{"compound": "AlP", "space_group": "P6̄m2", "method": "RPBE", "calculated band gap [eV]": 0.00, "measured": "AlP (zincblende, F-43m): band gap 2.45 eV (298 K, indirect)"}
{"compound": "NiAs-type MnSe", "space_group": "P6₃/mmc", "method": "PBE0", "calculated band gap [eV]": 2.50, "measured": "MnSe (NaCl type, Fm-3m): band gap 2.5 eV"}
{"compound": "Ba3Zr2S7", "space_group": "I4/mmm", "method": "LDA", "calculated band gap [eV]": 0.34, "measured": "Ba3Zr2S7 (P42/mnm): band gap 1.28 eV (single crystal, 295 K, photoluminescence peak)"}
{"compound": "PtNiGeSi", "space_group": "Pm", "method": "WC", "calculated band gap [eV]": 0.00}
{"compound": "B₁₂GeC₂", "space_group": "Cm", "system": "uniaxial [001] strain of +1.2%", "method": "rev-vdW-DF2", "calculated band gap [eV]": 2.11}
{"compound": "CaCdF₄", "space_group": "P4/mmm", "method": "LDA", "calculated band gap [eV]": 4.19}
{"compound": "NaLaZr₂O₆", "space_group": "P4/mmm", "system": "using the NaLaTi₂O₆ cell parameters", "method": "HSE06", "calculated band gap [eV]": 4.90}
{"compound": "PtNi3Ge2Si2", "space_group": "Pm", "system": "+1.5% biaxial strain in the (001) plane, other dimensions held", "method": "LDA", "calculated band gap [eV]": 0.00}
{"compound": "ZrWMo2S8", "space_group": "Pmm2", "method": "optB88-vdW", "calculated band gap [eV]": 0.00}
{"compound": "GaSbSeTe₂", "space_group": "R3m", "method": "LDA", "calculated band gap [eV]": 0.00}
{"compound": "Pb₂ScTaO₆", "space_group": "Pmm2", "method": "GW (G₀W₀@PBE)", "calculated band gap [eV]": 3.39}
{"compound": "ScGa₃Al₂N₆", "space_group": "P3m1", "system": "at 4 GPa", "method": "HSE03", "calculated band gap [eV]": 3.65}
{"compound": "W3MoSe7Te", "space_group": "Cm", "method": "GFN1-xTB (tight binding)", "calculated band gap [eV]": 1.01}
{"compound": "CaLa₂FeO₆", "space_group": "R3̄", "system": "uniaxial [0001] strain of +1%", "method": "LAK", "calculated band gap [eV]": 0.99}
{"compound": "PtRhAl₄", "space_group": "P4/mmm", "method": "r2SCAN+rVV10", "calculated band gap [eV]": 0.00}
{"compound": "Zn5Hg2SeTe6", "space_group": "Imm2", "method": "HSE06", "calculated band gap [eV]": 1.26}
{"compound": "zinc-blende BP", "space_group": "F4̄3m", "method": "GW (G₀W₀@PBEsol)", "calculated band gap [eV]": 1.90, "measured": "band gap 2.1 eV (zincblende, 300 K)"}
{"compound": "VTaTe4", "space_group": "P2/m", "method": "PBE", "calculated band gap [eV]": 0.00}
{"compound": "AsNbO4", "space_group": "Pmn21", "method": "HSE06@PBE", "calculated band gap [eV]": 4.09}
{"compound": "GaAl₂Sb₃", "space_group": "P3m1", "system": "uniaxial [0001] strain of +2.4%", "method": "GW (G₀W₀@PBE)", "calculated band gap [eV]": 0.79}
{"compound": "tetragonal YOCl", "space_group": "P4/nmm", "method": "GW (G₀W₀@PBEsol)", "calculated band gap [eV]": 6.69}
{"compound": "Hf₂ZrV", "space_group": "Imm2", "system": "(001) in-plane biaxial strain of -1%", "method": "PBE", "calculated band gap [eV]": 0.00}
{"compound": "NbMo₃O₈", "space_group": "Cmmm", "method": "PBEsol", "calculated band gap [eV]": 0.00}
{"compound": "Y3Sc2In3N8", "space_group": "Cm", "system": "+1% biaxial strain in the (010) plane", "method": "r²SCAN", "calculated band gap [eV]": 1.58}